Calculated properties

Calculations on Ge4 O7 S1 in R3, no. 146 with hybrid DFT (HSE06) yield a theoretical bandgap energy of 1.31 eV.
Calculations on Mn1 Nb1 S4 in P2/m, no. 10 with HSE06+D3(BJ) yield a theoretical bandgap energy of 0.00 eV.
With N12-SX, we obtain for Ag1 Pt6 Zr1 in P4/mmm, no. 123 ((001) plane strained biaxially by +2.4%) a theoretical bandgap energy of 0.00 eV.
With HSE06@PBE, we obtain for defect chalcopyrite CdAl2Se4 in I-4 (+1.6% biaxial strain in the (001) plane) a theoretical bandgap energy of 2.85 eV. Experiment gives unstrained CdAl2Se4 (I-4) a band gap of 3.08 eV (13 K, optical energy gap).
Calculations on B-Ta2O5 ((001) plane strained biaxially by +1.5%) with r²SCAN0 yield a theoretical bandgap energy of 5.63 eV. In experiments on unstrained Ta2O5 (Amm2), the band gap is 4.0 eV (powder, diffuse reflectance).
Calculations on Ca1 La1 Mg2 in Fm-3m, no. 225 with GW (G0W0 from PBEsol) yield a theoretical bandgap energy of 0.00 eV.
With hybrid DFT (HSE06), we obtain for Co2 Cu13 in C2/m, no. 12 a theoretical bandgap energy of 0.00 eV.
With hybrid DFT (HSE06), we obtain for Ru1 Se1 Zr6 in P-1, no. 2 a theoretical bandgap energy of 0.00 eV.
Calculations on B4 Cr1 W1 in P6/mmm, no. 191 with DFT (PBEsol) yield a theoretical bandgap energy of 0.00 eV.
Calculations on ordered GaP0.2As0.8 in Imm2, no. 44 with DFT (r2SCAN) yield a theoretical bandgap energy of 1.18 eV. Experimentally, GaP0.2As0.8 (alloy, F-43m) has a band gap of 1.62 eV (300 K).
Calculations on Br1 Li6 O5 P1 in F-43m, no. 216 ((001) plane strained biaxially by +1%) with TASK yield a theoretical bandgap energy of 8.15 eV.
With hybrid DFT (HSE06), we obtain for Ir1 Nb1 O6 Pb2 in Fm-3m, no. 225 a theoretical bandgap energy of 2.05 eV.